Computed values

Calculations on a (110)-oriented Ag2SrGeS4 surface (Pmn2_1) (10.6 Å thick layer) with DFT-r2SCAN yield a calculated band gap of 1.95 eV. In experiments on bulk Ag2SrGeS4 (tetragonal Ag2BaGeS4 type, I-42m), the band gap is 1.73 eV (powder, diffuse reflectance).
With PBEsol+D3(BJ), we obtain for LaCuIn (P31m) a density of states within about 0.4 eV of the Fermi level of 0.683 states/eV per atom.
With DFT-r2SCAN, we obtain for SnIn2ZnSr (I4mm) a density of states within about 0.2 eV of the Fermi level of 0.225 states/eV per atom.
Calculations on an O_i^× center in OsSr2O6 (P-3) (27-atom host supercell, chemical potentials taken from the elemental phases) with DFT-HSE06 (remark: doubtful: it includes the strain energy of another functional's geometry) yield a formation energy of 1.43 eV.
Calculations on a (11-20)-oriented ordered LaAs0.5Sb0.5 surface (P6_3/mmc) (6.6 Å thick layer) with DFT-HSE06 yield a calculated band gap of 0.43 eV.
With DFT-r2SCAN, we obtain for a (100)-oriented InIr2Ca2 surface (P4/mbm) (10.3 Å thick layer) a work function of 2.92 eV.
Calculations on CsLaTe2 (C2/m) with DFT-r2SCAN yield a volume of 43.9 Å³/atom.
Calculations on AgSrP (P6_3/mmc) with DFT-HSE06 yield a formation energy of -0.84 eV/atom.
With r2SCAN+D3(BJ)-ATM, we obtain for Ba2Zn2O2SeTe (P3m1) a hole mass (harmonic mean over directions) of 0.359 m_e.
Calculations on a Si_Al center (next to 6 Al and 8 Ru) in Al4AuRu3 (Pmmm) (1/16 substitution) with DFT-r2SCAN yield a density of states within about 0.4 eV of the Fermi level of 0.189 states/eV per atom.
Calculations on a (110)-oriented Cu5Au4Ni surface (P4/mmm) (8.2 Å thick layer) with DFT-r2SCAN yield a work function of 4.91 eV.
With DFT-HSE06, we obtain for a Fe_Al^× center in AlFeF6 (R-3) (32-atom host supercell, chemical potentials taken from the elemental phases) (remark: doubtful) a formation energy of 4.46 eV.